mu-phase Ta7Fe6: calculated and measured properties

### Young's modulus
| source | value | notes |
|---|---|---|
| expt. | 257 GPa | nanoindentation |
| DFT (r2SCAN) | 251 GPa | calculated |